Ca5Zn2O7 [C2/m]
functional: GGA-PBEsol
volume: 12 Å³/atom

Pt₃NiS₄ [R3m]
functional: rev-vdW-DF2
volume: 17 Å³/atom

In₄P₃As [R-3m], biaxially strained by -1.6% in the (10-10) plane
functional: MACE-MPA-0 (machine-learned potential)
volume: 21 Å³/atom

MoReSe₄ [P-6m2]
functional: PBE+D3(BJ)
volume: 19 Å³/atom

InAlO₃ [Pm-3m]
functional: GGA-PBEsol
volume: 10 Å³/atom

NaLiAsPN4 [I-4], +1.5% uniaxial strain along [001]
functional: GGA-PBEsol
volume: 11 Å³/atom

CoCuAl₂ [P4/mmm], under uniaxial strain of -0.75% in the [100] direction
functional: SevenNet-0 (machine-learned potential)
volume: 13 Å³/atom

La4Ti3O12 [R-3]
functional: GGA-PBE
volume: 13 Å³/atom
measured: volume = 12.33 Å³/atom (diffraction)

W₂MoS₉ [Cmmm], pressurized to 0.5 GPa
functional: r²SCAN
volume: 27 Å³/atom

Pb₃ZrTi₂O₉ [Pmm2], biaxially strained by +2% in the (010) plane
functional: vdW-DF-C09
volume: 14 Å³/atom

SrAgAs [P6₃/mmc], under uniaxial strain of +1.2% in the [1-100] direction
functional: DFT-LDA
volume: 23 Å³/atom
measured: unstrained SrAgAs (P63/mmc): volume = 24.55 Å³/atom (diffraction)

Mo₆AlSi [Pm-3]
functional: GGA-PBE
volume: 15 Å³/atom

Ge₆O [P-31m], pressurized to 5 GPa
functional: GGA-PBEsol
volume: 16 Å³/atom

BaSnO₃ [R32]
functional: MACE-MPA-0 (machine-learned potential)
volume: 17 Å³/atom
measured: BaSnO3 (Pm-3m): volume = 13.87 Å³/atom (diffraction)

InN
functional: GGA-PBEsol
volume: 16 Å³/atom
measured: volume = 15.39 Å³/atom (diffraction)

zinc-blende HgO
functional: r²SCAN
volume: 18 Å³/atom
measured: HgO (Imm2): volume = 16.13 Å³/atom (diffraction)